| Formula | Space group | System | Method | Remark | Highest zone-center phonon [cm-1] | observed |
|---|---|---|---|---|---|---|
| MoS2 | - | sheet, +1.5% uniaxial strain along a shortest lattice vector | GGA-PBEsol | without LO-TO splitting | 472 | - |
| Ti3NbCo8 | R3m | - | MACE-MPA-0 (machine-learned potential) | without LO-TO splitting | 363 | - |
| BiGeSbTe₄ | #119 | - | PET-OMAD-S (machine-learned potential) | without LO-TO splitting | 113 | - |
| CoAgSn₂ intermetallic | #164 | - | GGA-PBE | without LO-TO splitting | 201 | - |
| AgCuSn2 | Pnnm | - | SevenNet-0 (machine-learned potential) | doubtful: it relaxed to a cell whose proportions differ from the given one's by over 8%; without LO-TO splitting | 198 | - |
| Ca₂AsCl | #156 | - | GGA-PBEsol | without LO-TO splitting | 250 | - |
| In2ScAlN4 | Cm | - | GGA-PBE | without LO-TO splitting | 630 | - |
| rutile GeO2 | P42/mnm | at 3 GPa | PET-MAD-S 1.6 (machine-learned potential) | without LO-TO splitting | 858 | GeO2 (rutile-type, P42/mnm) at ambient pressure: highest zone-centre phonon 873 cm⁻¹ (300 K, micro-Raman spectroscopy) |